Calculated properties

Task: estimate the r²SCAN result for Ag18PdN6Se5O18 (space group P1, no. 1).
Answer: G 11 GPa and modulus of elasticity 32 GPa

Q: What does r2SCAN+rVV10, against HSE06's band edges give for Sn replacing Te in ordered CdTe0.75Se0.25 (space group Pmm2, no. 25)?
A: The donor level below the CBM is 1.00 eV, the acceptor charge transition level referenced to the VBM is 0.93 eV and the deepest defect level measured from the nearest band edge is 0.46 eV.

Q: What does r²SCAN give for the (20-21) surface of ReOs3 (space group P63/mmc)?
A: The γ_surf is 3.81 J/m^2.

Q: What does HSE06+D3 give for HgCdTe2 (space group R3m)?
A: The theoretical band gap is 0.69 eV.

Q: What does evGW0 give for AlGeSe3 (space group P-31m, no. 162)?
A: The theoretical band gap is 2.54 eV.

Q: What does HSE06 give for the strontium tin sulfide SrSnS3 (space group Pnma, no. 62)?
A: The theoretical band gap is 1.58 eV.

Q: What does r²SCAN give for ErCu2In (space group Fm-3m)?
A: The atomic volume is 17.5 Å^3/atom.
Experimentally, it has a volume of 17.58 Å³/atom (diffraction).

Q: What does r²SCAN give for yttrium orthochromite (space group Pnma, no. 62)?
A: The maximum local moment m_max is 2.34 μ_B, the spontaneous magnetization is 0.00 T and the energy of the lowest non-ferromagnetic order relative to the ferromagnetic state is -34 meV per magnetic atom.
Measurements on it find an ordered moment of 3 μB (orthorhombic perovskite, for Cr, neutron diffraction).

Task: estimate the r²SCAN result for the (001) surface of Co6Zn2CN (space group P4/mmm).
Answer: γ_surf 1.71 J/m^2

Task: estimate the r2SCAN+rVV10 result for the calcium magnesium antimonide CaMgSb (space group I4/mmm, no. 139).
Answer: bulk elastic modulus 48 GPa

Task: estimate the r2SCAN+U result for Gd7InV8F48 (space group Fm-3m) (remark: the magnetic order is undecided).
Answer: net spin moment 0.52 μ_B/atom

Q: What does r²SCAN give for ordered Mg0.6Hg0.4Se (space group I-4m2, no. 119)?
A: The atomic volume is 27.6 Å^3/atom.

Q: What does r2SCAN+rVV10 give for the zirconium molybdenum oxide ZrMoO4 (space group I41/amd, no. 141)?
A: The atomic volume is 10.4 Å^3/atom.

Q: What does r²SCAN give for a Cs10As2S8ICl3(010) slab (space group Cm, no. 8)?
A: The γ_surf is 0.35 J/m^2.

Task: estimate the r²SCAN result for the (010) surface of AgCuCdSiS4 (space group Pc).
Answer: IP 5.52 eV

Task: estimate the r²SCAN result for the strontium ruthenium oxide Sr4RuO6 (space group R-3c, no. 167).
Answer: bulk elastic modulus 106 GPa